Computed values

ordered Ba3Sn0.5Ge0.5O (space group Fm-3m, no. 225); HSEsol; computed band gap 0.0 eV
ordered In0.8Ga0.2N (space group Imm2, no. 44); rev-vdW-DF2; computed band gap 0.0 eV [lab value: In0.8Ga0.2N (alloy, P63mc): band gap = 0.98 eV (film, 10 K, photoluminescence)]
Na4HgP2 (space group R-3m), (11-20) surface, 9.9 Å film; HSE06@PBE; computed band gap 1.5 eV
Mg3Y2Au4, (10-10) slab, around 8 Å in thickness, indices relative to the ordered structure's axes; rMGGAC; computed band gap 0.0 eV